Computed values

Crystal  Space group  System  Method  Mean atomic volume [Å3/atom]  lab value
Ba2CdH6  I4/mmm, #139  -  r²SCAN  14.8  -
FeSe  P63/mmc  -  MACE-MPA-0 (machine-learned potential)  16.0  volume 17.02 Å³/atom (diffraction)
α-cristobalite GeO2  P41212  +1% uniaxial strain along [100]  HSE  15.7  unstrained GeO2 (P42/mnm): volume 9.22 Å³/atom (diffraction)
Ni3AgSn2Sb  Cm, #8  at 12 GPa  WC  15.8  -
Ni2AuAgIn4  P2/m, #10  -  PET-OMat-S (machine-learned potential)  20.6  -
Lu2Sc6SbAs7  Imm2, #44  +1% uniaxial strain along [010]  GGA-PBEsol  21.1  -
NbMo7  P4/mmm  at 5 GPa  MS0  15.5  -
YTeS  Cm, #8  -  GGA-PBEsol  27.5  -